Calculated properties

We ran PBE0 on marcasite FeS2 (at p = 10 GPa) and found that its computed minimum direct band gap is 3.478 eV.

We ran rVV10 on TaNbC (space group P3m1) and found that its electronic DOS in a window of about ±0.2 eV centered on the Fermi energy is 0.281 states/eV per atom and its avg. Fermi velocity v_F is 3.524 10⁵ m/s.

We ran LAK on In2PSb (space group R3m) (at the lattice parameters of In2PAs) and found that its computed band-gap energy is 0.21 eV.

When YCd (space group Pm-3m) is calculated with PET-OMAD-S (machine-learned potential), the volume per atom is 25.1 Å³ per atom. In experiments on it, the volume is 25.72 Å³/atom (diffraction).

When TiTaC (space group P3m1) is calculated with r2SCAN+SOC, the electronic DOS in a window of about ±0.2 eV centered on the Fermi energy is 0.869 states/eV per atom and the avg. Fermi velocity v_F is 2.896 10⁵ m/s.

When cubic perovskite BaRuO3 (space group Pm-3m) is calculated with PBE, the computed band-gap energy is 0.00 eV.

We ran PBEsol on rock-salt BaSe (space group Fm-3m) and found that its mean κ_lat (T = 300 K) is 8.324 W/m·K and its mean κ_lat of the monoisotopic crystal at room temperature is 8.542 W/m·K.

When zinc-blende ZnS is calculated with PBEsol, the bulk modulus B_0 is 79 GPa. Experiment gives it a bulk modulus of 75 GPa (zincblende).

When body-centered tetragonal In is calculated with LDA, the electronic DOS in a window of about ±0.2 eV centered on the Fermi energy is 0.437 states/eV per atom and the avg. Fermi velocity v_F is 15.50 10⁵ m/s.

We ran MEAM (force field) on wurtzite AlN (space group P6_3mc) (uniaxial [11-20] strain of +1.5%, laterally clamped) and found that its ΔE vs. the undeformed cell is 2.299 meV atom⁻¹ and its uniaxial stress (+ tensile, − compressive) is 4.471 GPa.

We ran GFN1-xTB (tight binding) on alpha-Sn (ε_[111] = -1%, uniaxial) and found that its ΔE vs. the undeformed cell is 0.815 meV atom⁻¹ and its uniaxial stress (+ tensile, − compressive) is -0.710 GPa.

When LaAl2Ge2 (space group P-3m1) (ε_[0001] = +1%, uniaxial) is calculated with PBEsol, the ρ_0λ along c is 56.05 10⁻¹⁶ Ω m², the ΔE vs. the undeformed cell is 0.642 meV atom⁻¹ and the uniaxial stress (+ tensile, − compressive) is 0.813 GPa.